Simulation summary

Within PBE, trigonal gallium aluminum nitride GaAlN2 [P3m1] ((11-20) in-plane biaxial strain of -1.6%) is found to have a lowest optical phonon at the zone centre (negative if imaginary) of 114.7 cm⁻¹, a mean electronic relative permittivity of 5.127 and a long-wavelength refractive index (mean over directions) of 2.264. In the lab, Al0.5Ga0.5N (alloy, P63mc) shows an electronic permittivity of 4.4 (film, in the basal plane, infrared ellipsometry).
monoclinic CuCrO2 (cuprous chromite) [C2/m] was studied in mBJ, where its calculated band gap equals 1.92 eV. Experimentally, CuCrO2 (R-3m) has a band gap of 3.2 eV.
Within LDA, orthorhombic AgZr2 intermetallic [Fmmm] is found to have a density of states within about 0.4 eV of the Fermi level of 0.717 states/eV per atom.
cubic Ba2BiTaO6 [Fm-3m] (+1% uniaxial strain along [111]) was studied in PBE (remark: doubtful), where its hole mass (harmonic mean over directions) equals 0.374 m_e.
Y2S2Se [P-3m1] was studied in LDA, where its calculated band gap equals 1.34 eV.
Within LDA, tetragonal KHF2 (potassium bifluoride) [I4/mcm] ((110) in-plane biaxial strain of +1.2%) is found to have a volume of 12.3 Å³/atom. Measurements on unstrained KHF2 (I4/mcm) find a volume of 13.68 Å³/atom (diffraction).
ZnTe [F-43m] was studied in PBEsol+U, where its shear modulus (Hill average) equals 24.42 GPa, its Young's modulus (Hill average) equals 63.13 GPa, its elastic constant C11 equals 71.85 GPa, its elastic constant C12 equals 40.07 GPa and its elastic constant C44 equals 32.58 GPa. Experimentally, ZnTe (F-43m) has a shear modulus of 23.5 GPa, a Young's modulus of 61.1 GPa, a C11 of 72.2 GPa (cubic), a C12 of 40.7 GPa (cubic) and a C44 of 30.8 GPa (cubic).
Within PBE, LuAl3O6 [R3] (+2.25% biaxial strain in the (11-20) plane, other dimensions held) is found to have a mean electron effective mass of 0.35 m_e.
Within vdW-DF, Ti2NbN3 [Pmmm] (+0.75% shear strain between [001] and [010]) is found to have a density of states within about 0.4 eV of the Fermi level of 0.451 states/eV per atom.
Within optB86b-vdW, monoclinic titanium tantalum vanadium silicide TiTaVSi6 [P2] ((100) in-plane biaxial strain of -1%) is found to have a calculated band gap of 0.00 eV.
orthorhombic YMnCo intermetallic [Imma] was studied in PBEsol, where its lattice constant a equals 5.066 Å, its lattice constant b equals 5.198 Å, its lattice constant c equals 6.920 Å, its density equals 7.391 g/cm³, its mean distance to the nearest neighbour equals 2.633 Å and its shortest distance from Co to its first shell of neighbours equals 2.507 Å.
4H-zinc sulfide [P63mc] was studied in HSE03, where its calculated smallest direct gap equals 3.285 eV. In experiments on it, the band gap is 3.85 eV (4H).
RbLiH2 [P4/mmm] was studied in PBE0, where its calculated smallest direct gap equals 3.619 eV.
A 2D slab of tungsten niobium telluride WNbTe4 (biaxial strain ε_∥ = +1%) was studied in PBE, where its work function equals 4.85 eV.
orthorhombic CeLaZn4 intermetallic [Imm2] ((001)-plane biaxial strain: +1.5%, cell clamped out of plane) was studied in PBEsol, where its net magnetic moment equals 0.08 μB/atom.
Within PBE, NiCrO4 [Cmcm] is found to have a net magnetic moment of 0.33 μB/atom.
Within PBEsol, B2 CoFe [Pm-3m] is found to have a density of states within about 0.2 eV of the Fermi level of 0.622 states/eV per atom, a mean Fermi velocity of 4.324 10⁵ m/s, a spin polarisation near the Fermi level of -52.70 %, a shear modulus (Hill average) of 107.8 GPa, a Young's modulus (Hill average) of 278.8 GPa and an elastic constant C11 of 311.1 GPa.
cubic strontium cadmium fluoride Sr3CdF8 [Pm-3m] was studied in LDA, where its mean electron effective mass equals 0.56 m_e.
Within r2SCAN, RbAgO [I4/mmm] is found to have a calculated band gap of 1.68 eV.
Within PBEsol, Rb2CsScF6 [I4/m] (+2.4% biaxial strain in the (110) plane) is found to have a mean electron effective mass of 0.51 m_e.
Within PBE, Mg2SSe [P3m1] (at 6 GPa) is found to have a hole mass (harmonic mean over directions) of 0.665 m_e.
tetragonal bismuth titanium aluminum oxide Bi2TiAlO6 [I4/m] (under an applied pressure of 6 GPa) was studied in LDA, where its change in volume equals -2.658 %.
Ta3Mo3N4 [P4mm] was studied in LAK, where its density of states within about 0.2 eV of the Fermi level equals 0.277 states/eV per atom.
monoclinic V3MoNi8 intermetallic [C2/m] was studied in MACE-MPA-0 (machine-learned potential), where its volume equals 11.7 Å³/atom.
Within PBEsol, tetragonal copper manganese antimonide CuMnSb [I-4m2] ((001) in-plane biaxial strain of -2%) is found to have a net magnetic moment of 0.00 μB/atom.
Within r2SCAN+rVV10, rhombohedral Co3PdGeSi3 [R3] is found to have a density of states within about 0.2 eV of the Fermi level of 0.411 states/eV per atom.
monoclinic Ni2Pt2SiGe3 [Pm] was studied in r2SCAN+rVV10, where its density of states within about 0.2 eV of the Fermi level equals 0.316 states/eV per atom.
Within vdW-DF2, monoclinic Si2GeO6 [C2] ((001)-plane biaxial strain: -3%, cell clamped out of plane) is found to have an energy relative to the unstrained cell of 9.075 meV/atom and a mean in-plane stress, positive in tension of -3.931 GPa.
rhombohedral Ge2SnN4 [R3m] was studied in revPBE (remark: doubtful), where its hole mass (harmonic mean over directions) equals 1.123 m_e.
Within r2SCAN, hexagonal scandium gallium telluride Sc6GaTe2 [P-62m] is found to have a density of states within about 0.2 eV of the Fermi level of 1.002 states/eV per atom.
Within PET-OMat-S (machine-learned potential), orthorhombic NiTiGeSi [Pmn21] (remark: without LO-TO splitting) is found to have a highest zone-center phonon frequency of 359 cm-1.
Within MEAM (force field), hcp yttrium is found to have a volume of 33.2 Å³/atom. In experiments on it, the volume is 33.79 Å³/atom (diffraction).